DFT results

According to hybrid DFT (HSE06), SrBa3S4 in Cmmm has a theoretical smallest direct gap of 3.055 eV. According to hybrid DFT (HSE06), strontium hafnate in Imma (on the lattice of SrPtO3) has a theoretical smallest direct gap of 5.729 eV. In the lab, SrHfO3 (Pnma) shows a band gap of 6.1 eV (film, spectroscopic ellipsometry). According to hybrid DFT (HSE06), Cl3Cs2Tl in Immm (-1.5% biaxial strain in the (001) plane) has a theoretical smallest direct gap of 5.099 eV, an energy relative to the unstrained cell of 1.390 meV/atom and a mean in-plane stress, positive in tension of -0.375 GPa. According to hybrid DFT (HSE06), digallium pentatelluride in I4/m (-1.2% uniaxial strain along [001]) has a theoretical smallest direct gap of 1.727 eV. Experiment gives Ga2Te5 (I4/m) a smallest direct gap of 1.36 eV (film, optical absorption corrected for scattering).